Gd3Si2S8Br [C2/c] was studied in PBE+U, where its cell volume per atom equals 22.9 Å³/atom. As measured, it has a volume of 22.13 Å³/atom (diffraction).

lutetium orthotantalate [#7] was studied in DFT-LDA, where its hole eff. mass (directional harmonic avg.) equals 2.436 m_e, its shear modulus (VRH average) equals 73.64 GPa, its Young's modulus E in the Hill approximation equals 193.4 GPa, its Voigt-Reuss-Hill Poisson ratio ν_VRH equals 0.313 and its v_L (polycrystal) equals 5.201 km s⁻¹.

Within RPBE, Li2TaNbO6 [R3] is found to have a theoretical minimum direct band gap of 4.065 eV.

In₂Zr₄BO [#164] was studied in PET-OMat-S (machine-learned potential), where its frequency of the lowest Γ-point optical mode (negative values denote imaginary frequencies) equals 52.76 cm^-1.

Within rev-vdW-DF2, AlInN₂ [#160] is found to have a ΔE_f of -0.68 eV per atom.

gallium(III) phosphide [#166] ((112̄0)-plane biaxial strain: +1%) was studied in WC, where its hole eff. mass (directional harmonic avg.) equals 0.208 m_e. Measurements on unstrained GaP (F-43m) find a hole mass of 0.67 m_e (300 K).

AlGa₂LuO₆ [#8] (P = 3 GPa) was studied in GGA-PBE, where its cell volume per atom equals 11.8 Å³/atom.

hcp gold (under +1.8% shear between [11̄00] and [0001]) was studied in MACE-MPA-0 (machine-learned potential), where its E(ε) − E(0) equals 0.368 meV per atom and its shear stress equals 0.363 GPa.

Within r²SCAN, Ti₃CaBa₂O₉ [#65] (remark: doubtful: it includes the strain energy of another functional's geometry) is found to have a ΔE_f of -3.39 eV per atom.

Within SevenNet-l3i5 (machine-learned potential), SnNbSr₂O₆ [#123] (remark: without LO-TO splitting) is found to have a highest-frequency Γ mode without LO–TO splitting of 632 cm^-1.

AgZnAs [F-43m] was studied in GGA-PBEsol, where its cell volume per atom equals 19.0 Å³/atom.

Within GGA-PBEsol, NbTa₃HfC₅ [#107] ((100)-plane biaxial strain: -1.5%) is found to have a cell volume per atom of 11.0 Å³/atom.

Within PBE+D3(BJ), GaInS₂ [#187] is found to have a ΔE_f of -0.65 eV per atom.

Within r²SCAN, Al₂In₂As₃Sb [#6] is found to have an isotropic aggregate V_S of 2.632 km s⁻¹ and an elastic Debye temperature θ_D of 290.2 K.

Within PET-MAD-S 1.6 (machine-learned potential), Ga₅In₃Sb₈ [#156] is found to have a compression modulus of 45 GPa.

A nanosheet of lithium bromide (under an in-plane biaxial strain of +3.2%) was studied in HSE06@PBE, where its theoretical energy band gap equals 6.26 eV.

Within SCAN, Sn₂YKO₆ [#225] is found to have a cell volume per atom of 13.0 Å³/atom.

Mg2ZrTiO6 [P4/mmm] was studied in GGA-PBEsol, where its length of lattice vector a equals 3.965 angstrom, its length of lattice vector c equals 7.858 angstrom, its volumetric mass density equals 3.813 g/cm^3 and its average nearest-neighbor distance equals 2.071 angstrom.

TaNbN₂ [#164] was studied in PET-OMat-S (machine-learned potential), where its cell volume per atom equals 11.0 Å³/atom.

In₅CuSe₈ [#111] ((001)-plane biaxial strain: +2%) was studied in PET-OMAD-S (machine-learned potential), where its cell volume per atom equals 27.7 Å³/atom.

Tl2OsCl3Br3 [Fmm2] (+2.4% biaxial strain in the (001) plane) was studied in SevenNet-l3i5 (machine-learned potential), where its cell volume per atom equals 30.9 Å³/atom.

Pb11Si [P1] was studied in GGA-PBEsol (remark: doubtful), where its N(E) within ~0.4 eV of E_F equals 0.427 states/eV per atom.

Within r²SCAN, Pt₆Si₅ [#11] is found to have a theoretical energy band gap of 0.00 eV.

Ag2PdSn [Pm] (-3% uniaxial strain along [001], other dimensions held) was studied in GGA-PBEsol, where its theoretical energy band gap equals 0.00 eV.

Within PBE+D3(BJ), Al₂SeS [#11] is found to have a ΔE_f of -0.73 eV per atom.

CsCl-type RhTi was studied in GGA-PBEsol, where its N(E) within ~0.2 eV of E_F equals 1.419 states/eV per atom.

Within GGA-PBE, WIrO₅ [#38] (remark: doubtful: it includes the strain energy of another functional's geometry) is found to have a ΔE_f of -1.35 eV per atom.

Within PBE+D3(BJ), Cu2PI [P-6m2] is found to have a cell volume per atom of 22.1 Å³/atom.

Within DFT-LDA, W₄S₅Te₃ [#6] (P = 1 GPa) (remark: doubtful: the gap is so narrow that the bands may be inverted) is found to have an effective mass of electrons of 0.42 m_e.

Within GGA-PBEsol, PdPtFe₂ [#123] ((100)-plane biaxial strain: -1%) is found to have a N(E) within ~0.2 eV of E_F of 0.620 states/eV per atom, an average Fermi velocity of 4.289 10⁵ m/s, a spin polarization around the Fermi energy of -50.89 %, a largest on-site spin moment of 2.907 μB, an E(ε) − E(0) of 2.816 meV per atom and an average in-plane stress (tensile positive) of -3.047 GPa.

rubidium fluoride [#225] was studied in PBE+D4, where its shear modulus (VRH average) equals 13.71 GPa, its Young's modulus E in the Hill approximation equals 35.08 GPa, its C11 equals 54.57 GPa, its C12 equals 12.37 GPa and its C44 equals 10.21 GPa. Experiment gives RbF (Fm-3m) a shear modulus of 12.74 GPa (rock salt, single crystal, 300 K, Hill average from single-crystal constants, ultrasonic pulse), a Young's modulus of 33.35 GPa (NaCl structure, polycrystal, 298 K, Voigt-Reuss-Hill average of single-crystal constants, from single-crystal elastic constants), a C11 of 55.25 GPa (300 K), a C12 of 12.5 GPa (rock salt, single crystal) and a C44 of 9.25 GPa (300 K).

Zr2CN [R-3m] (+3% biaxial strain in the (0001) plane) was studied in r²SCAN, where its cell volume per atom equals 13.1 Å³/atom.